Simulation summary

ScTiV2P2 (I4mm), in the ScZrV2P2 lattice
functional: r²SCAN
remark: without LO-TO splitting
highest-frequency Γ mode without LO–TO splitting: 359 1/cm

LaYCd2 (Fm-3m)
functional: WC
density of states N(E) averaged over approximately EF ± 0.2 eV: 1.376 states/eV per atom
⟨vF⟩: 2.307 10⁵ m/s

zircon-type YAsO4
functional: PET-OMat-S (machine-learned potential)
atomic volume: 13.5 Å^3/atom
measured: volume = 12.40 Å³/atom (diffraction)

HgS (P4_2/mnm)
functional: GGA-PBEsol
atomic volume: 26.8 Å^3/atom
measured: HgS (F-43m): volume = 25.05 Å³/atom (diffraction)

GaAlN2 (R-3m), at a pressure of 3 GPa
functional: r²SCAN
volume strain εV: -1.123 %

BeAg2Br4 (I-42m)
functional: M06-SX
calculated minimum direct band gap: 3.888 eV

Ti4NiPt3Ge4 (P-43m)
functional: LDA
harmonic mean of the directional hole effective masses: 0.700 m_0
mixing enthalpy with respect to F-43m TiPtGe and F-43m TiNiGe: 14.52 meV/atom

MgLa2GeO6 (R-3), at a pressure of 20 GPa
functional: evGW0@r²SCAN
calculated minimum direct band gap: 7.131 eV